Computed values

Pt<sub>5</sub>Ni<sub>3</sub> [I-4m2] by EAM (force field) -> bulk modulus 235 GPa
TlHBr2 [I4/mcm] by DFT-HSE06 -> bulk modulus 13 GPa
Co<sub>2</sub>FePd [P4/nmm] by PET-OMat-S (machine-learned potential) -> bulk modulus 171 GPa
Mg<sub>2</sub>GaAl<sub>2</sub> [P2/m] by PET-MAD-S 1.6 (machine-learned potential) -> bulk modulus 54 GPa
InAs [P63mc], on the lattice of InSb by DFT-r2SCAN -> bulk modulus 17 GPa; vs measured: unstrained InAs (cubic, F-43m): bulk modulus = 58 GPa
Rb [Im-3m] by PET-OMat-S (machine-learned potential) -> bulk modulus 4 GPa; vs measured: bulk modulus = 2.46 GPa (bcc (Rb-I), powder, 300 K, x-ray diffraction)
LaTiCu<sub>2</sub>Ni<sub>2</sub> [P-3m1] by PET-OMat-S (machine-learned potential) -> bulk modulus 94 GPa
Ba4BiTe2I [I4/mmm] by DFT (LDA) -> bulk modulus 34 GPa
MgSn<sub>4</sub>N<sub>5</sub> [Immm] by PET-MAD-S 1.6 (machine-learned potential) -> bulk modulus 156 GPa
TiAg<sub>2</sub>Al [Fm-3m], on the lattice of TiCu2Al by DFT-PBEsol -> bulk modulus 299 GPa
TlSe-type TlInS<sub>2</sub> [I4/mcm] by PET-OMAD-S (machine-learned potential) -> bulk modulus 31 GPa
MgCdO<sub>2</sub> [Pmmn] by SevenNet-l3i5 (machine-learned potential) -> bulk modulus 138 GPa
SrCu<sub>4</sub>Sb<sub>4</sub> [I4/m] by DFT-PBEsol -> bulk modulus 57 GPa
Mg<sub>3</sub>HgSe<sub>2</sub>Te<sub>2</sub> [Amm2] by PET-OMat-S (machine-learned potential) -> bulk modulus 39 GPa
Zr<sub>3</sub>Bi<sub>2</sub>Sb [Cmcm] by MACE-MPA-0 (machine-learned potential) -> bulk modulus 81 GPa
TaMo<sub>2</sub> [Fd-3m], on the lattice of TaCr2 by DFT-HSE06 -> bulk modulus 555 GPa
TaPd<sub>5</sub>Zn<sub>4</sub> [P4/mmm] by DFT-PBEsol -> bulk modulus 178 GPa
CsKPdSe<sub>2</sub> [Imm2] by DFT-PBEsol -> bulk modulus 29 GPa
TiRuRhTl [F-43m] by DFT (LDA) -> bulk modulus 216 GPa
ZrCuAl [P-62m] by DFT-PBEsol -> bulk modulus 133 GPa
CaTl2As2 [P63/mmc] by PET-OMat-S (machine-learned potential) -> bulk modulus 35 GPa
SnSe<sub>2</sub> [R-3m] by r²SCAN+D3(BJ) -> bulk modulus 31 GPa
C<sub>3</sub>GeSi<sub>10</sub> [R3m] by SevenNet-l3i5 (machine-learned potential) -> bulk modulus 110 GPa
RuS<sub>2</sub> [P6<sub>3</sub>/mmc] by r²SCAN+D3(BJ) -> bulk modulus 59 GPa